Calculated properties

Sn3SeTe2 (space group C2/m), (010) surface, 13.1 Å slab / DFT (PBEsol) / CBM depth below vacuum: 4.1 eV
WP2 (space group C2/m) / DFT (PBEsol) / unit cell dimension a: 8.456 Å / b: 3.147 Å / c lattice constant: 7.450 Å / ρ: 9.438 g/cm3 / average nearest-neighbor distance ⟨dNN⟩: 2.377 Å / lattice parameter β (conventional cell): 119.2 °; vs experiment: a = 8.49, b = 3.162, c = 7.456 Å (alpha, monoclinic OsGe2-type, single crystal, single-crystal X-ray diffraction, on the paper's own axes), density = 9.3 g/cm³ (α)
WC-type TaAs, (11-20) surface, 10.1 Å slab / DFT (PBE) (remark: doubtful) / DOS within ~0.2 eV of EF: 0.340 states/eV per atom
GaInS2 (space group R3m), isolated sheet, 3-layer-thick film / PET-MAD-S 1.6+D3(BJ) (machine-learned potential) / cleavage energy Ecl: 0.3 J m-2
Ge3Si (space group R3m), Ga substituting for Ge (next to 1 Ge and 3 Si), 1 in 21 / revPBE / calculated width of the largest electronic gap close to EF: 0.360 eV / calculated HOMO-LUMO energy gap ΔEHL: 0.000 eV
ZnCd4MgTe6 (space group Cm), substitutional In on the Cd site (InCd) (site 4 of 4), 1 in every 12 substituted / MACE-MPA-0 (machine-learned potential) / substitution energy: 0.7 eV
WN (space group P63mc), (10-10) surface, 10.1 Å slab / DFT (PBE) / γ_surf: 1.0 J m-2
ZrTiN2 (space group P4/mmm), (110) surface, 4.4 Å film / DFT (PBEsol) / E_vac − EF: 2.5 eV